Simulation summary

At the PBE+U level, Mn3Rh2O8 (Cmce) shows a largest atomic spin magnetic moment of 4.150 μ_B.

At the DFT (LDA) level, Na₄IrO₄ (I4/m) (under uniaxial strain of -3.6% in the [110] direction) shows a largest atomic spin magnetic moment of 1.564 μ_B, an average DOS within approximately ±0.2 eV of the Fermi level of 0.464 states/eV per atom, a spin polarization P close to the Fermi level of -5.93 %, an E_strain of 6.272 meV/atom and a uniaxial stress (tension positive) of -4.448 GPa.

At the DFT-PBEsol level, Cr2O3 (R-3c) (-1% biaxial strain in the (10-10) plane) shows a largest atomic spin magnetic moment of 2.511 μ_B, an E_strain of 2.020 meV/atom and a mean in-plane stress (negative in compression) of -3.208 GPa. As measured, unstrained Cr2O3 (corundum, R-3c) has an ordered moment of 2.76 μB (for Cr, extrapolated to 0 K).

At the HSE03 level, ScGdO₃ (P3m1) shows a largest atomic spin magnetic moment of 6.837 μ_B.

At the DFT (r2SCAN) level, Ca₂CrO₃F (P4/nmm) shows a largest atomic spin magnetic moment of 2.730 μ_B.

According to DFT (r2SCAN), rutile NiF2 (P42/mnm) (+1.6% biaxial strain in the (001) plane) has a largest atomic spin magnetic moment of 1.708 μ_B, an E_strain of 3.139 meV/atom and a mean in-plane stress (negative in compression) of 2.803 GPa. As measured, unstrained NiF2 (tetragonal, P42/mnm) has an ordered moment of 2 μB (for Ni, 23 K).

At the DFT-PBE level, LaCoZn (Pnma) shows a largest atomic spin magnetic moment of 0.000 μ_B.

At the PBE+U level, CdNi2GeO5 (P4/nmm) shows a largest atomic spin magnetic moment of 1.790 μ_B.

According to DFT (r2SCAN), LiNbO3-type GaFeO₃ (R3c) (remark: not the ground state) has a largest atomic spin magnetic moment of 4.147 μ_B. In the lab, GaFeO3 (Pc2_1n, Pna21) shows an ordered moment of 4.5 μB (for Fe, Fe2 site).

At the hybrid DFT (HSE06) level, SrPbCrNbO₆ (F-43m) shows a largest atomic spin magnetic moment of 2.829 μ_B.

According to DFT-PBE, TiVO₄ (Cm) (+3% [010] uniaxial strain, lateral dimensions fixed) has a largest atomic spin magnetic moment of 1.006 μ_B, an E_strain of 8.715 meV/atom and a uniaxial stress (tension positive) of 7.944 GPa.

According to DFT (r2SCAN), K₃MoF₆ (Fm-3m) has a largest atomic spin magnetic moment of 2.565 μ_B.

At the DFT-PBEsol level, cubic perovskite KMnF₃ shows a largest atomic spin magnetic moment of 4.382 μ_B. As measured, it has an ordered moment of 5 μB (perovskite, for Mn).

According to DFT-PBE, V5Ni4Si4 (I4/m) has a largest atomic spin magnetic moment of 0.000 μ_B.

At the PBE+U level, Sr2NiB6O12 (R-3) shows a largest atomic spin magnetic moment of 1.810 μ_B.

According to PBE+U, EuRh₈CoSi₂ (I4₁/amd) has a largest atomic spin magnetic moment of 6.640 μ_B.

At the hybrid DFT (HSE06) level, a 2D slab of CoBr₂ (uniaxial Δa/a0 = +2.4%, with a the shortest lattice vector) shows a largest atomic spin magnetic moment of 2.625 μ_B.

According to DFT-PBEsol, BaSrMn₂O₆ (P-6m2) (ferromagnetic (0001) sheets with alternating magnetization) has a largest atomic spin magnetic moment of 2.384 μ_B and an energy referenced to the solution from a ferromagnetic initial guess of -294.5 meV per Mn atom.

At the TASK level, TiNiGe (F-43m) (in the TiNiSn lattice) shows a largest atomic spin magnetic moment of 0.000 μ_B.

At the PBE+U level, Sr₂CuFeF₉ (P2₁) shows a largest atomic spin magnetic moment of 4.400 μ_B.

According to DFT (r2SCAN), SrMn₂F₈ (I422) has a largest atomic spin magnetic moment of 3.750 μ_B.

According to DFT-PBEsol, CoSnO₃ (R-3) has a largest atomic spin magnetic moment of 2.497 μ_B.

At the DFT-PBE level, Li₂MnV₃O₈ (R3m) (under uniaxial strain of -0.5% in the [0001] direction) shows a largest atomic spin magnetic moment of 4.128 μ_B, an E_strain of 0.175 meV/atom and a uniaxial stress (tension positive) of -0.790 GPa.

According to DFT (LDA), a 2D slab of CeTe₃ (-2% in-plane biaxial strain) has a largest atomic spin magnetic moment of 0.665 μ_B, an E_strain of 13.75 meV/atom and a mean normal membrane stress (tension positive) of -4.792 N/m.

At the PBE+U level, TlMnHf2F11 (C2/m) shows a largest atomic spin magnetic moment of 4.700 μ_B.

According to DFT-PBE, Fe₇P₆As (Cmc2₁) has a largest atomic spin magnetic moment of 0.790 μ_B.

According to DFT-PBEsol, LiMnSnO₄ (Pmc2₁) (ferromagnetic (001) sheets with alternating magnetization) has a largest atomic spin magnetic moment of 3.598 μ_B and an energy referenced to the solution from a ferromagnetic initial guess of 6.51 meV per Mn atom.

According to DFT-PBEsol, Mg₃VO₄ (Pm-3m) has a largest atomic spin magnetic moment of 1.997 μ_B.

According to hybrid DFT (HSE06), MnFCl (F-43m) (remark: not the ground state) has a largest atomic spin magnetic moment of 4.621 μ_B.

At the PBE+U level, KMn₂F₅ (Imma) shows a largest atomic spin magnetic moment of 4.660 μ_B.

At the DFT-PBE level, cubic perovskite LaFeO₃ (P = 2.5 GPa) (remark: doubtful) shows a largest atomic spin magnetic moment of 2.663 μ_B. As measured, LaFeO3 (orthorhombic perovskite, Pnma) at ambient pressure has an ordered moment of 3.9 μB (for Fe).

At the DFT (LDA) level, MnPtS4 (P2/m) shows a largest atomic spin magnetic moment of 2.362 μ_B.